First-principles data

* Ir4VGe3 (I4/mmm, #139): GGA-PBEsol calculated energy gap 0.00 eV
* CuBa2Br6 (I4/mmm, #139): r²SCAN mean atomic volume 30.0 Å³/atom
* Sn2Ir2Mg (Pmmn, #59): r²SCAN bulk modulus K 141 GPa
* AlFe2Mn (P4/mmm, #123), on the lattice of MnFe2Ga: HSE06 DOS within ~0.2 eV of EF 0.448 states/eV per atom, spin polarisation near the Fermi level -39.11 %, max. atomic spin moment ms 3.910 μB
* MoZnN2 (P63mc, #186): HSE06 calculated energy gap 0.56 eV
* In2ZnSe4 (P-42m, #111): LDA calculated minimum vertical band gap 0.771 eV [experiment: In2ZnSe4 (phase not stated): smallest direct gap = 2.0 eV]
* CdTl2MgF6 (P4/mmm, #123), at 12 GPa: LDA directional harmonic mean hole mass ⟨1/mh*⟩⁻¹ 0.816 m0
* beta-InSe (P63/mmc), +2% biaxial strain in the (0001) plane: PBEsol0 calculated energy gap 1.24 eV [experiment: unstrained InSe (P63/mmc): band gap = 1.34 eV (single crystal, 17 K, optical absorption edge)]
* NiAg (P4/mmm, #123): GGA-PBEsol bulk modulus K 160 GPa
* Al5NiRu4 (C2/m, #12), +3% uniaxial strain along [010]: GGA-PBEsol mean atomic volume 13.1 Å³/atom
* In2Au5Cu (Pmm2, #25), +2% biaxial strain in the (010) plane: WC (remark: doubtful: the k-mesh, or the interpolation on it, may be too coarse) DOS within ~0.2 eV of EF 0.303 states/eV per atom
* NiTi2Si2 (P4/mbm, #127), on the lattice of Ti2IrSi2: TM calculated energy gap 0.00 eV